1. F$_6$FeIn (P4$_2$nm): DFT (r2SCAN) net spin moment 0.62 μB per atom
2. gamma-AsLi$_3$O$_4$ (Pnma), -1.5% isotropic strain within the (001) plane: DFT-PBE (remark: doubtful) direction-averaged hole mass m$_h$ (harmonic mean) 3.402 mₑ
3. GeBi2Te4, sheet: HSE06@PBE calculated band gap 0.73 eV
4. AlGa$_2$InO$_6$ (Cm), -1.6% isotropic strain within the (001) plane: MACE-MPA-0 (machine-learned potential) volume 11.3 Å³/atom
5. ZrCl, sheet, +1.6% biaxial strain in its plane: DFT-PBEsol lowest zone-centre optic mode frequency (negative when imaginary) 86.04 cm^-1
6. O$_6$Si$_2$Sn (C2), -0.75% isotropic strain within the (001) plane: DFT-PBEsol electron band mass 0.56 mₑ
7. C49 HfSi$_2$ (Cmcm): optB88-vdW (remark: doubtful: it includes the strain energy of another functional's geometry) formation energy -0.47 eV atom⁻¹
8. S$_4$SnZr, 2D sheet: DFT (LDA) ionization energy 6.64 eV
9. AlN$_2$Ti (P4/mmm): DFT (r2SCAN) mean density of states in a window of roughly ±0.2 eV centred on E$_F$ 0.249 states/eV per atom, average Fermi velocity 6.681 10⁵ m/s, Voigt–Reuss–Hill shear modulus 201.8 GPa, E$_{VRH}$ 487.6 GPa, elastic modulus C$_{11}$ 593.0 GPa, elastic modulus C$_{12}$ 101.8 GPa [measured: Ti0.5Al0.5N (alloy): Young's modulus = 450 GPa (film, sputtered coating, approximate value, residual stress -1.5 GPa)]
10. ZrHfO4 (Pnc2): DFT-PBEsol volume 12.2 Å³/atom
11. ordered In$_{0.5}$Ga$_{0.5}$N (P$\bar{4}$m2): RPBE volume 14.3 Å³/atom
12. rock-salt MgS: PBE+SOC volume 17.8 Å³/atom [measured: volume = 17.61 Å³/atom (diffraction)]